Q: What does SevenNet-0 (machine-learned potential) give for zinc-blende InSb in F-43m?
A: The atomic volume is 37 Å³ per atom.
As measured, it has a volume of 33.98 Å³/atom (diffraction).